With PET-OMat-S (machine-learned potential), we obtain for elpasolite LuLiCs₂Cl₆ a mean atomic volume of 29.2 Å3/atom.
Calculations on ordered Hf₀.₅Ti₀.₅Zn₂ in Pmmm with GGA-PBEsol yield a lowest optical-branch frequency at the BZ center (negative for an imaginary mode) of 95.37 1/cm.
Calculations on Mn₂Ge in P6₃/mmc ([0001]–[112̄0] shear strain: +3%) with DFT-LDA yield a magnetic moment per atom of 1.56 μ_B/atom.
With SevenNet-l3i5 (machine-learned potential), we obtain for ZnCuBa₂ in R3m (P = 1.5 GPa) a mean atomic volume of 36.1 Å3/atom.
With GGA-PBEsol, we obtain for GaAl2BSb4 in P3m1 a Debye temperature ΘD from the average sound velocity of 284.6 K.
With HSE06+D3(BJ), we obtain for TaZr₂Se₄Te₂ in C2/m a mean atomic volume of 24.0 Å3/atom.
With HSE, we obtain for Ta2TiW5 in Pmm2 an E_form of 0.10 eV atom⁻¹.
With MACE-MPA-0 (machine-learned potential), we obtain for LuY₂LaO₆ in P3m1 a stiffness matrix element C11 of 208.6 GPa, a stiffness matrix element C12 of 142.0 GPa, a stiffness matrix element C13 of 94.78 GPa, a stiffness matrix element C33 of 161.0 GPa and a stiffness matrix element C44 of 73.15 GPa.
With AK13, we obtain for Li₅NI₂ in Immm a mean high-frequency relative permittivity of 3.524 and a mean long-wavelength refractive index of 1.877.
Calculations on NbAlO₄ in I4₁md with AM05 yield a hole effective mass (harmonic mean over directions) of 1.745 mₑ, a G_Hill of 103.3 GPa, an E_VRH of 266.9 GPa, a stiffness matrix element C11 of 424.4 GPa and a stiffness matrix element C12 of 39.10 GPa.
With GGA-PBEsol, we obtain for cubic perovskite FeBaO₃ (+2.4% biaxial strain parallel to (111), zero out-of-plane strain) a lowest optical-branch frequency at the BZ center (negative for an imaginary mode) of 71.32 1/cm.
Calculations on SnInTi₄C₂ in P6̄m2 (lattice fixed to that of Ti₄InAlC₂) with SCAN yield a density of states N(E) averaged over approximately EF ± 0.2 eV of 0.350 states/eV per atom.
Calculations on ordered Mg₀.₅Zn₀.₅Te in R3m ((0001) plane strained biaxially by -0.75%) with GGA-PBEsol yield an energy difference ΔE with respect to the unstrained lattice of 1.056 meV atom⁻¹ and an average of the two in-plane principal stresses (tension taken as positive) of -0.598 GPa.
With DD-r2SCANH, we obtain for InAl3Sb4 in I-42m (-1% biaxial strain in the (100) plane) a calculated band-gap energy of 1.64 eV.
With r²SCAN, we obtain for trigonal BaSi₂ in P3̄m1 (-0.8% [112̄0] uniaxial strain) a lattice parameter a of 4.057 Å, a cell parameter along the c axis of 5.385 Å, a volumetric mass density of 4.208 g cm⁻³, an average nearest-neighbor distance of 2.725 Å, a shortest Ba–X distance (X in the first shell) of 3.312 Å and a distance from Ba to its farthest first-shell neighbor of 3.315 Å. In the lab, BaSi2 (high-pressure form, EuGe2 type, P-3m1) shows a density of 4.26 g/cm³. In the lab, unstrained BaSi2 (P-3m1) shows a = 4.061, c = 5.293 Å (polycrystal, powder XRD).
Calculations on PbTe in P63/mmc (+0.8% uniaxial strain along [11-20]) with DFT-LDA (remark: without LO-TO splitting) yield a top zone-centre optical mode of 111 1/cm. Experimentally, unstrained PbTe (rocksalt, Fm-3m) has a highest zone-centre phonon of 31.46 cm⁻¹ (296 K, inelastic neutron scattering).